compound  symmetry  measured  theory  calculated band gap Eg [eV]
ordered Rb1.5K0.5Te  P-4m2  -  HSE06  2.72
FNTh  R-3m  band gap = 3.0 eV (approximate experimental value)  HSE06  3.29
Cd7Sc  Cmcm  -  r²SCAN  0.00
As2CuLa2O2Ti  P-4m2  -  HSE06  0.00
Cl9Cs3NaTi2  C2/m  -  HSE06  0.00
Ag2Se  P4/nmm  Ag2Se (orthorhombic, P212121): band gap = 0.15 eV  HSE06  0.90
Hg2S3Zn  P3m1  -  HSE06  0.97
GeMn3Pd12  P4/mmm  -  r²SCAN  0.00